DFT results

- SrSnF₆ in No. 149: PET-MAD-S 1.6 (machine-learned potential) ΔE_f -3.33 eV per atom
- Ga2Al5P4Sb3 in R3m, +4.5% biaxial strain in the (11-20) plane: r2SCAN meta-GGA (remark: without LO-TO splitting) highest-frequency Γ mode without LO–TO splitting 411 cm^-1
- Al2TaC3 in P-3m1: HSE06 hybrid DFT density of states N(E) averaged over approximately E_F ± 0.2 eV 0.207 states/eV per atom
- ordered AlP₀.₂₅As₀.₇₅ in No. 115: r2SCAN meta-GGA mass density 3.389 g cm⁻³, mean nearest-neighbour (NN) spacing 2.430 angstrom, lattice constant a 3.981 angstrom, c lattice constant 11.24 angstrom, mean Al-site bond distance (CN = 4) 2.437 angstrom
- α-germanium: r2SCAN meta-GGA average volume per atom 22.8 A^3/atom; vs observed: volume = 22.64 Å³/atom (298 K, diffraction)
- Ruddlesden–Popper Sr₃Ti₂O₇ in No. 139: r²SCAN+D3(BJ)-ATM ΔE_f -3.45 eV per atom
- Mg₅In in No. 155: PET-MAD-S 1.6 (machine-learned potential) average volume per atom 22.5 A^3/atom
- wurtzite beryllium oxide, uniaxial strain ε = -1% along [11-20]: r2SCAN meta-GGA strain energy 1.004 meV atom⁻¹, stress along the uniaxial loading direction (positive for tension) -4.261 GPa
- Pt₂CoNi in No. 12: HSE06 hybrid DFT (remark: without LO-TO splitting) highest-frequency Γ mode without LO–TO splitting 240 cm^-1
- ordered Hg₀.₅Zn₀.₅S in No. 156: r2SCAN meta-GGA ΔE_f -0.57 eV per atom
- ordered La₃N₂Se₀.₅S₀.₅ in No. 12: DFT-LDA density of states N(E) averaged over approximately E_F ± 0.4 eV 0.206 states/eV per atom
- Cs5CuO2Te in P4/mmm, at 1.5 GPa: TPSSh calculated energy band gap 1.82 eV
- NiCu₂Al₃ in No. 65, in the unit cell of PtCu₂Al₃: r2SCAN meta-GGA mean nearest-neighbour (NN) spacing 2.591 angstrom, mean Ni-site bond distance (CN = 12) 2.677 angstrom
- Cs₂SrMnI₄Br₂ in No. 139: MACE-MPA-0 (machine-learned potential) ΔE_f -1.55 eV per atom
- ordered Cd₀.₂₅Zn₀.₇₅S₀.₅Se₀.₅ in No. 35: HSE06 hybrid DFT calculated energy band gap 2.36 eV
- ordered SrZn₀.₇₅Hg₀.₂₅As in No. 1: DFT (PBEsol) (remark: doubtful: the gap is so narrow that the bands may be inverted) m_e* 0.39 mₑ
- SnB₂TiS₆ in No. 148: PET-OMat-S (machine-learned potential) (remark: without LO-TO splitting) highest-frequency Γ mode without LO–TO splitting 798 cm^-1
- Na₆TePo₂ in No. 71: r2SCAN meta-GGA calculated energy band gap 2.04 eV
- SrPt₂In₂ in No. 139: DFT (PBEsol) ΔE_f -0.67 eV per atom
- Li3N in Pm-3m, +2% uniaxial strain along [001]: vdW-DF-cx average volume per atom 15.3 A^3/atom; vs observed: unstrained Li3N (P6/mmm): volume = 11.36 Å³/atom (diffraction)
- ordered Cd₀.₅Hg₀.₅MnTe₂ in No. 156: SCAN (remark: not the ground state) maximum local spin moment 4.476 μ_B
- ordered Ba₀.₅Sr₀.₅O₂ in No. 65, under biaxial strain of -0.5% in the (100) plane: DFT-LDA static relative permittivity 19.4
- Pt5InP in P4/mmm: HSE06 hybrid DFT density of states N(E) averaged over approximately E_F ± 0.2 eV 0.131 states/eV per atom
- wurtzite boron arsenide, uniaxial strain ε = -4.5% along [0001]: HSE06 hybrid DFT calculated energy band gap 1.45 eV; vs observed: unstrained BAs (zincblende, F-43m): band gap = 1.82 eV